Computed values

With vdW-DF, we obtain for rhombohedral Cl1 Cu1 P1 Sc1 in R3m, rhombohedral an average vF of 1.916 10⁵ m/s and a max. atomic spin moment ms of 0.001 μ_B.

With DFT-PBE, we obtain for L12 Fe3Ni in Pm-3m, cubic (biaxial ε∥ = -2.4%, (111) plane) (remark: doubtful) an average vF of 2.478 10⁵ m/s.

Calculations on rhombohedral Ga2 N1 Sb1 in R3m, rhombohedral with DFT-PBE (remark: doubtful) yield an average vF of 5.344 10⁵ m/s.

With DFT-PBEsol, we obtain for monoclinic Mo2 Nb1 Zr1 in P2/m, monoclinic (remark: doubtful) an average vF of 4.446 10⁵ m/s.

With DFT (LDA), we obtain for rock salt CdSe an average vF of 4.628 10⁵ m/s, a VRH shear modulus G of 32.53 GPa, an E_VRH of 85.79 GPa, an elastic stiffness coefficient c11 of 137.6 GPa, an elastic stiffness coefficient c12 of 49.45 GPa and an elastic stiffness coefficient c44 of 26.50 GPa. In the lab, CdSe (P63mc) shows a shear modulus of 15 GPa (polycrystal, 298 K) and a Young's modulus of 42.17 GPa (polycrystal, 295 K, from pulse-echo speeds of sound).

With DFT-PBEsol, we obtain for L12 TiPt3 in Pm-3m, cubic ((110) in-plane biaxial strain of +1%, no out-of-plane cell relaxation) an average vF of 2.707 10⁵ m/s and an average in-plane stress (σxx + σyy)/2 (tensile > 0) of 5.904 GPa.

With DFT-r2SCAN, we obtain for hexagonal Nb1 P1 in P63/mmc, hexagonal (relaxed from the NiAs structure type) (remark: doubtful) an average vF of 3.268 10⁵ m/s.

With DFT-PBE, we obtain for tetragonal Hf1 N2 Ta1 in P4/mmm, tetragonal an average vF of 9.947 10⁵ m/s.

With DFT-r2SCAN, we obtain for hexagonal ordered Hf0.5Zr0.5N in P-6m2, hexagonal ((10-10) in-plane biaxial strain of +2.25%, no out-of-plane cell relaxation) (remark: doubtful) an average vF of 4.655 10⁵ m/s.

Calculations on cubic Cd1 Li2 Sn1 in Fm-3m, cubic with DFT (LDA) (remark: doubtful) yield an average vF of 9.546 10⁵ m/s.

Calculations on hexagonal La1 Te1 in P63/mmc, hexagonal (using the YTe cell parameters) with DFT-PBE (remark: doubtful) yield an average vF of 3.194 10⁵ m/s.

With DFT-PBE, we obtain for HfWSbP in Imm2 (-1.2% biaxial strain in the (001) plane) (remark: doubtful) an average vF of 4.501 10⁵ m/s.

With PBE+SOC, we obtain for rhombohedral Sb in R-3m (at 6 GPa) an average vF of 6.714 10⁵ m/s.

Calculations on LuGa3 in Pm-3m with DFT (LDA) (remark: doubtful) yield an average vF of 6.866 10⁵ m/s.

With DFT-PBE, we obtain for orthorhombic Ba1 Ge1 in Cmcm, orthorhombic (remark: doubtful) an average vF of 2.975 10⁵ m/s.

Calculations on rhombohedral Bi1 Ge1 Mg1 P1 in R3m, rhombohedral (using the MgGePSb cell parameters) with DFT-PBE (remark: doubtful) yield an average vF of 3.602 10⁵ m/s.

With DFT-PBEsol, we obtain for hcp W (remark: doubtful) an average vF of 5.318 10⁵ m/s.

With PBE+D3, we obtain for hexagonal In1 Te1 in P63/mmc, hexagonal (remark: doubtful) an average vF of 7.369 10⁵ m/s and a ΔE relative to the B1 phase of 26.08 meV/atom.

Calculations on L12-ordered NiPt3 with DFT-PBEsol (remark: doubtful) yield an average vF of 2.945 10⁵ m/s.

With DFT (LDA), we obtain for TiRu in Pm-3m (on the lattice of ZrRu) (remark: doubtful) an average vF of 5.209 10⁵ m/s.

With WC, we obtain for Au3Sn in Fm-3m (remark: doubtful) an average vF of 11.55 10⁵ m/s.

With DFT-r2SCAN, we obtain for trigonal Bi2 Mn1 Ni1 in P-3m1, trigonal (remark: doubtful) an average vF of 5.369 10⁵ m/s.

Calculations on L12 ScIn3 (under uniaxial strain of -3.6% in the [111] direction) with DFT-PBE (remark: doubtful) yield an average vF of 5.693 10⁵ m/s.

With r2SCAN+rVV10, we obtain for tetragonal Mo1 N2 Ta1 in P4/mmm, tetragonal an average vF of 6.107 10⁵ m/s.